Calculated properties

r²SCAN run on monoclinic Ga2O7Si2 in P2_1/c finished: ΔH_f = -2.55 eV/atom
r²SCAN run on monoclinic C6Ti5V in C2/m finished: D_calc = 5.07 g/cm^3, decomposition energy ΔE_d (compound minus competing phases) = 6 meV/atom, energy of cohesion = 7.06 eV/atom, density of states at the Fermi level = 0.22 per eV per atom
r²SCAN run on orthorhombic Cs2GaLi3O4 in Ibam, element: Li (remark: may include the filling of a band) finished: E_b of the most loosely bound Li atom = 4.32 eV, extraction voltage of the most weakly bound Li atom = 4.32 V
r²SCAN run on orthorhombic BaHgS2 in Pmc2_1, (121) surface finished: surface energy γ = 0.44 J m⁻²
HSE06+D3 run on Sr2CdAs2 in Cmc21 finished: V/N = 27.2 Å³/atom [experimental value: volume 28.52 Å³/atom (150 K, diffraction)]
r²SCAN+rVV10 run on triclinic Au2BrCl3 in P-1, (012) surface finished: surface energy γ = 0.21 J m⁻²
r²SCAN run on ScCoGe3 in Cmmm, (111) surface, no spin finished: surface energy γ = 1.20 J m⁻²
diffusion Monte Carlo on cohesion (with LDA's fixed nodes, against r²SCAN) run on trigonal CaMgP2Sr in P3m1 finished: change in cohesive energy on going from DFT to diffusion QMC = -0.17 eV/atom
r²SCAN+rVV10 run on monoclinic Cu2GeHgSe2Te2 in C2 finished: total magnetic moment per atom = 0.00 μB/atom
r²SCAN run on NbFeSb in F-43m finished: total magnetic moment per atom = 0.00 μB/atom
HSE run on TeSe5 in C2 finished: calculated VBM–CBM gap = 1.37 eV
r²SCAN run on CPV2 MAX phase finished: total magnetic moment per atom = 0.00 μB/atom
r²SCAN+rVV10 run on rhombohedral Au2Rb6Se in R-3m, (0001) surface finished: vacuum work function = 2.18 eV
derived from the RPA on formation and cohesion (on r²SCAN's orbitals) run on tetragonal H4Ti2Zr in I4_1/a finished: random-phase approximation (RPA) formation energy E_f normalized per H atom = -0.727 eV
r²SCAN+rVV10 run on rhombohedral BaI3K in R3c finished: ΔH_f = -1.86 eV/atom
r²SCAN+rVV10 run on monoclinic B3O6Sb in C2 finished: total magnetic moment per atom = 0.00 μB/atom
r²SCAN run on tetragonal Al4FeMn in P4/mmm, non-spin-polarized finished: D_calc = 4.77 g/cm^3, energy of cohesion = 3.87 eV/atom, density of states at the Fermi level = 1.206 per eV per atom
r²SCAN run on rhombohedral sodium orthotellurate in R-3 finished: bulk modulus B = 46 GPa
r²SCAN+rVV10 run on K2ZnTe2 in Ibam finished: modulus of rigidity (G) = 9 GPa, Young's modulus E = 24 GPa
r²SCAN+rVV10 run on hexagonal AuCaSb in P6_3/mmc, (10-12) surface finished: surface energy γ = 0.73 J m⁻²
HSE run on orthorhombic Ge2LiN3 in Cmc2_1 finished: calculated min. direct gap = 4.38 eV, calculated electronic band gap E_g with SOC included = 4.38 eV [experimental value: band gap 4.16 eV]
r²SCAN run on Cd3SiO5 in P4/nmm, (001) surface finished: surface energy γ = 1.18 J m⁻²
r²SCAN run on ZrTi2Al5 in I4/mmm finished: V/N = 16.6 Å³/atom
r²SCAN run on orthorhombic potassium triselenide in Cmc2_1 finished: ΔH_f = -0.95 eV/atom
AFQMC on cohesion (with the RPA's size correction) run on LiBeAs in P4/nmm finished: cohesive energy from auxiliary-field quantum Monte Carlo = 3.29 eV/atom, fraction of the cohesive energy due to electron correlation = 38.6 %
r²SCAN+rVV10 run on alpha-Al4C4Si, (20-21) surface (remark: may be polar) finished: surface energy γ = 2.26 J m⁻²
r²SCAN+DMFT at 600 K with U = 5 eV and a fixed double counting, paramagnetic run on orthorhombic La3Mn4Sn4 in Immm, u: 5.0, double counting: fixed, bands: r2scan, kelvin: 600 finished: DMFT gap in the paramagnetic phase = 0.0 eV, largest long-lived local moment of the paramagnet along a single axis from dynamical mean-field theory = 3.71 μB, largest single-axis instantaneous local moment from dynamical mean-field theory = 3.83 μB
r²SCAN run on AuBe5-type ZrNi5 in F-43m finished: modulus of rigidity (G) = 98 GPa, Young's modulus E = 252 GPa [experimental value: ZrNi5 (F-43m): Young's modulus 250.2 GPa (polycrystal, film, nanoindentation)]
r²SCAN run on cubic F6PdZr in Fm-3m, (10-10) surface finished: surface energy γ = 0.60 J m⁻²
HSE run on MgF2 in Pa-3 finished: calculated min. direct gap = 9.39 eV [experimental value: MgF2 (P42/mnm): band gap 12.0 eV]
r²SCAN run on orthorhombic MnSi2Th in Cmcm finished: largest site-resolved magnetic moment = 3.04 μB, magnetic polarization J = 0.00 T, Fermi-level spin polarization magnitude = 0.00 %, energy by which FM order is favored over the best competing order = -21 meV per magnetic atom
r²SCAN+rVV10 run on orthorhombic BaCaSn in Pnma, (101) surface finished: surface energy γ = 0.67 J m⁻²